Calculated properties

DFT (LDA) gives a 2D form of ordered Sn0.5Ge0.5Se1.25S0.75 (+1.2% in-plane biaxial strain) a mh* (harmonic average over directions) of 0.351 m_e.
DFT-PBEsol gives YSc3AlN5 (yttrium scandium aluminum nitride) (Cm) a ρ of 4.701 g/cm3, an average nearest-neighbor distance of 2.166 angstrom, an a of 10.52 angstrom, a cell length b of 3.177 angstrom, a unit cell dimension c of 7.781 angstrom and a β (conventional cell) of 119.3 deg.
DFT-PBE gives spinel Co2TiO4 (Fd-3m) a density of states within about 0.4 eV of the Fermi energy of 0.659 states/eV per atom, a near-EF spin polarization of -93.31 % and a maximum site-projected spin moment of 2.567 Bohr magnetons. In the lab, Co2TiO4 (alloy, Fd-3m) shows an ordered moment of 2.11 μB (for Co, 1.6 K, neutron powder diffraction).
PET-OMAD-S (machine-learned potential) gives ordered Ta1.5Nb1.5Ge (R32) a modulus of rigidity (Hill average) of 71.08 GPa, a polycrystalline Young's modulus (Hill) of 187.2 GPa, a single-crystal elastic constant C11 of 260.2 GPa, a single-crystal elastic constant C12 of 119.1 GPa, a single-crystal elastic constant C13 of 131.6 GPa and a single-crystal elastic constant C33 of 247.6 GPa.
DFT-r2SCAN predicts that Ba2TiSnO6 (barium titanium tin oxide) (P4/mmm) (uniaxial strain ∥ [001]: +1.2%) has a mh* (harmonic average over directions) of 1.472 m_e, a ΔE vs. the undeformed cell of 1.457 meV atom⁻¹ and a stress along the uniaxial loading direction (positive for tension) of 2.854 GPa.
DFT-PBEsol gives In2AlAs2Sb (P3m1) (at 6 GPa) (remark: without LO-TO splitting) a maximum zone-center phonon frequency (no LO-TO splitting) of 370 cm-1.
MACE-MPA-0 (machine-learned potential) predicts that Sb2CuSn (Fm-3m) has a minimum optical phonon frequency ω_min at the Γ point (imaginary modes negative) of -37.54 cm-1.
MACE-MPA-0 (machine-learned potential) gives WTiSi2 (tungsten titanium silicide) (Pmc2_1) (uniaxial strain ∥ [001]: +2%, transverse dimensions constant) (remark: doubtful: it relaxed to a cell whose proportions differ from the given one's by over 8%) a ΔE vs. the undeformed cell of 4.386 meV atom⁻¹ and a stress along the uniaxial loading direction (positive for tension) of 4.848 GPa.
PET-OMat-S (machine-learned potential) gives In2PbP2 (indium lead phosphide) (Cmcm) a volume of 25.8 Å³ per atom.
DFT-PBEsol predicts that PbGe3O8 (Cmmm) (lattice fixed to that of PbSn3O8) (remark: without LO-TO splitting) has a maximum zone-center phonon frequency (no LO-TO splitting) of 597 cm-1.
AM05 gives zinc-blende ZnSe (F-43m) a volume of 22.4 Å³ per atom. Experiment gives it a volume of 22.76 Å³/atom (diffraction).
DFT-r2SCAN predicts that Ti6CN5 (C2/m) (+2.25% biaxial strain in the (100) plane) has an a of 5.167 angstrom, a cell length b of 9.229 angstrom, a unit cell dimension c of 5.330 angstrom, a ρ of 5.140 g/cm3, an average nearest-neighbor distance of 2.122 angstrom and a shortest N–neighbor distance in the first coordination shell of 2.137 angstrom.